First-principles data

tetragonal MgFe4Rh5 (P4/mmm), (110) surface, 8.4 Å film by HSE03 → computed band gap 0.00 eV
rhombohedral Ge9C (R3m), (11-20) surface, 3.9 Å film by DFT-HSE06 → computed band gap 0.88 eV
avogadrite (potassium borofluoride) (Pnma) by DFT-HSE06 → computed band gap 10.27 eV
SrCaTa2N2O4 (Pm) by DFT-HSE06 → computed band gap 2.27 eV; vs experimental value: SrCaTa2N2O4 (alloy, I4/mcm): band gap 2.35 eV (diffuse reflectance)
wurtzite ZnS (P63mc) by DFT-HSE06 → computed band gap 3.46 eV; vs experimental value: band gap 3.91 eV (2H, 2 K, gap at Gamma)
tetragonal BaO (baria) (P4/nmm) by HSE06+D3 → computed band gap 4.81 eV; vs experimental value: BaO (cubic, Fm-3m): band gap 3.8 eV (300 K)
MnAuAg (I4mm) by DFT-HSE06 → computed band gap 0.00 eV
In3AlP2As2 (Fmm2) by DFT-PBEsol → computed band gap 0.59 eV
CdCoOS, (100) surface slab, about 11 Å thick (on the ordered crystal's own axes), with Ca for the outermost Cd by DFT-r2SCAN (remark: doubtful: the cells may differ in a second way, such as a distortion that only some of them made, so their differences needn't come from the stated change) → computed band gap 0.00 eV
trigonal Cd3S2Te (P3m1), (11-20) surface, 8.5 Å film by DFT-HSE06 → computed band gap 2.21 eV
tetragonal Y2ScCu3 (P4/mmm) by DFT-PBEsol → computed band gap 0.00 eV
orthorhombic NiCuAl (Cmcm), (010) surface, 11.7 Å film by DFT-HSE06 → computed band gap 0.00 eV
tetragonal NiAu3 (P4/mmm), (110) surface, 10.2 Å film by DFT (LDA) → computed band gap 0.00 eV
trigonal ZrTiAs2 (P-3m1), (11-20) surface, 5.5 Å film by SG4 → computed band gap 0.00 eV
monoclinic Zr2Ta3Ge4 (P21/c), (010) surface, 10.4 Å film by HSEsol → computed band gap 0.00 eV
orthorhombic Pd3In (Fmmm) by DFT (LDA) → computed band gap 0.00 eV
orthorhombic V11Cr (Cmmm), (010) surface, 6.3 Å film by HSEsol → computed band gap 0.00 eV
monoclinic MgSnZn2O4 (Cm), (010) surface, 5.0 Å film by DFT-r2SCAN → computed band gap 2.42 eV
trigonal WMoAl2N4 (P3m1), (11-20) surface, 6.0 Å film by HISS → computed band gap 1.16 eV
rhombohedral VFe4AlSi2 (R-3m) by DFT-HSE06 → computed band gap 1.43 eV
hexagonal AuCoS2 (P63/mmc), (11-20) surface, 5.0 Å film by DFT-HSE06 → computed band gap 0.64 eV
triclinic NbVO5 (P-1) by mBEEF → computed band gap 1.97 eV
tetragonal MoPd5Ag2 (I4/mmm) by DFT-PBEsol (remark: doubtful: it relaxed to a cell whose proportions differ from the given one's by over 8%) → computed band gap 0.00 eV
orthorhombic HfSnS3Se (Imm2) by HSE12s → computed band gap 0.96 eV